{"formula": "GaAu₂LaO₄", "sg": "C2/m, #12", "xc": "optPBE-vdW", "V/N [A^3/atom]": 16.2}
{"formula": "rock-salt YSe", "sg": "Fm-3m", "case": "+1.6% uniaxial strain along [001]", "xc": "HSE06", "V/N [A^3/atom]": 23.9, "experiment": "unstrained YSe (Fm-3m): volume = 23.19 Å³/atom (diffraction)"}
{"formula": "Cu₃Co", "sg": "Pm3̄m, #221", "xc": "PET-OMat-S (machine-learned potential)", "remark": "without LO-TO splitting", "top zone-centre optical mode [cm⁻¹]": 252}
{"formula": "CdAl₂Mg₂S₆", "sg": "C2/m, #12", "xc": "SCAN", "hole effective mass mh* harmonically averaged over directions [m0]": 0.669}
{"formula": "MoSnO2", "sg": "P3m1", "xc": "rev-vdW-DF2", "D(E) averaged from about 0.2 eV below to about 0.2 eV above EF [states/eV per atom]": 0.451, "average Fermi velocity [10⁵ m/s]": 5.560}
{"formula": "TaAg₂LiSe₄", "sg": "P4̄2m, #111", "xc": "SevenNet-0 (machine-learned potential)", "V/N [A^3/atom]": 30.9}
{"formula": "Fe5CoNi4", "sg": "Cmmm", "xc": "PBEsol+DMFT", "calculated Eg [eV]": 0.00}
{"formula": "SnFeMg", "sg": "P4/nmm, #129", "case": "all spins aligned parallel", "xc": "PBEsol", "maximum local spin moment [μ_B]": 2.278, "D(E) averaged from about 0.4 eV below to about 0.4 eV above EF [states/eV per atom]": 0.747, "spin polarization near EF [%]": -35.36}
{"formula": "Li₄OBr₂", "sg": "I4/mmm, #139", "xc": "r2SCAN-L", "remark": "doubtful: the cell isn't fully relaxed", "hole effective mass mh* harmonically averaged over directions [m0]": 2.498}
{"formula": "Ag₃Co₂Sc₃", "sg": "P6̄2m, #189", "xc": "r²SCAN", "elastic modulus C33 [GPa]": 125.0, "elastic modulus C44 [GPa]": 39.47, "Voigt-Reuss-Hill Poisson ratio ν_VRH": 0.334, "aggregate compressional wave velocity VP [km/s]": 4.686, "polycrystalline shear wave velocity [km/s]": 2.338, "Debye temperature derived from elastic moduli [K]": 303.6}
{"formula": "ordered Ba₀.₅Sr₀.₅Cl₂", "sg": "P4/mmm, #123", "case": "+1.6% biaxial strain parallel to (110)", "xc": "TASK", "average electron effective mass [m0]": 0.86}
{"formula": "Ta₄Li₃CsO₁₂", "sg": "Im3̄, #204", "xc": "PBEsol", "elastic modulus C44 [GPa]": 81.21, "Voigt-Reuss-Hill Poisson ratio ν_VRH": 0.164, "aggregate compressional wave velocity VP [km/s]": 5.889, "polycrystalline shear wave velocity [km/s]": 3.733, "Debye temperature derived from elastic moduli [K]": 541.1}
{"formula": "AlNi₄Ca₄", "sg": "C2/m, #12", "case": "+1.5% biaxial strain parallel to (010)", "xc": "HSE06", "remark": "doubtful", "D(E) averaged from about 0.2 eV below to about 0.2 eV above EF [states/eV per atom]": 0.387}
{"formula": "Al₃Sb₂As", "sg": "Cmcm, #63", "case": "[001] axis strained uniaxially by +2.4%", "xc": "HSEsol", "D(E) averaged from about 0.4 eV below to about 0.4 eV above EF [states/eV per atom]": 0.279}
{"formula": "W2TiS2Se4", "sg": "P3m1", "xc": "HSE06+D3(BJ)", "calculated Eg [eV]": 0.00}
{"formula": "CaSiF₆", "sg": "R3̄, #148", "case": "[0001] axis strained uniaxially by +2%", "xc": "mTASK", "median energy of optical transitions [eV]": 23.64}
{"formula": "CoIrRu", "sg": "P3m1, #156", "case": "at 4 GPa", "xc": "PBEsol", "D(E) averaged from about 0.2 eV below to about 0.2 eV above EF [states/eV per atom]": 1.053, "spin polarization near EF [%]": 1.11, "maximum local spin moment [μ_B]": 1.487, "orbital part of the moment on the most strongly magnetic element [μ_B]": 0.083}
{"formula": "C₉H₆FNO₃Te", "sg": "P1̄, #2", "xc": "r2SCAN+D3(BJ)", "V/N [A^3/atom]": 10.8}
{"formula": "Rh₂TaB₄", "sg": "Immm, #71", "xc": "SevenNet-0 (machine-learned potential)", "remark": "doubtful: it relaxed to a cell whose proportions differ from the given one's by over 8%", "ΔHf [eV per atom]": -0.48}
{"formula": "ordered Y₂S₀.₅Te₂.₅", "sg": "C2/m, #12", "xc": "r²SCAN", "V/N [A^3/atom]": 33.2}
{"formula": "PtZrO₄", "sg": "I4₁md, #109", "xc": "PBEsol", "lowest q = 0 optical phonon frequency ν_opt (minus sign if imaginary) [cm⁻¹]": 90.57}
{"formula": "C₁₆H₁₂N₈Se₂", "sg": "P1̄, #2", "xc": "SOGGA", "remark": "doubtful", "average electron effective mass [m0]": 6.16}
{"formula": "GaCuAgY", "sg": "F4̄3m, #216", "xc": "HSE06", "calculated Eg [eV]": 0.00}
{"formula": "Sc3Ir4Zn", "sg": "R-3m", "xc": "PET-OMat-S (machine-learned potential)", "elastic modulus C44 [GPa]": 54.99, "Voigt-Reuss-Hill Poisson ratio ν_VRH": 0.329, "aggregate compressional wave velocity VP [km/s]": 4.472, "polycrystalline shear wave velocity [km/s]": 2.260, "Debye temperature derived from elastic moduli [K]": 298.6}
{"formula": "In₄GaP₄Bi", "sg": "R3m, #160", "xc": "SCAN+rVV10", "D(E) averaged from about 0.2 eV below to about 0.2 eV above EF [states/eV per atom]": 0.109}
{"formula": "SbAl4N2As3", "sg": "I-4m2", "xc": "r²SCAN", "remark": "doubtful", "D(E) averaged from about 0.2 eV below to about 0.2 eV above EF [states/eV per atom]": 0.287}
{"formula": "BeRb₄AsP", "sg": "R3m, #160", "xc": "PBEsol", "ΔHf [eV per atom]": -0.35}
{"formula": "BaMgO2", "sg": "P4/nmm", "xc": "HSE06", "calculated Eg [eV]": 4.23}
{"formula": "FeNi₃", "sg": "Pmmn, #59", "xc": "HSE06", "D(E) averaged from about 0.2 eV below to about 0.2 eV above EF [states/eV per atom]": 0.283, "spin polarization near EF [%]": -18.62, "maximum local spin moment [μ_B]": 3.402, "experiment": "Fe0.25Ni0.75 (Pm-3m): ordered moment = 3.1 μB (single crystal, for Fe, 300 K, atomically ordered, neutron scattering)"}
{"formula": "Co₆Mn₅Si", "sg": "Immm, #71", "xc": "SOGGA11", "net magnetic moment μ [Bohr magnetons per atom]": 1.72}
{"formula": "CrMoSb₄", "sg": "Cm, #8", "case": "+2.4% biaxial strain parallel to (001)", "xc": "PET-OMat-S (machine-learned potential)", "total energy per atom referenced to zero strain [meV per atom]": 6.967, "direction-averaged in-plane stress σip (positive for tension) [GPa]": 2.224}
{"formula": "Mo₃S₂Se₄", "sg": "Cm, #8", "case": "+2.25% biaxial strain parallel to (001)", "xc": "SCAN+rVV10", "calculated lowest direct bandgap [eV]": 1.491}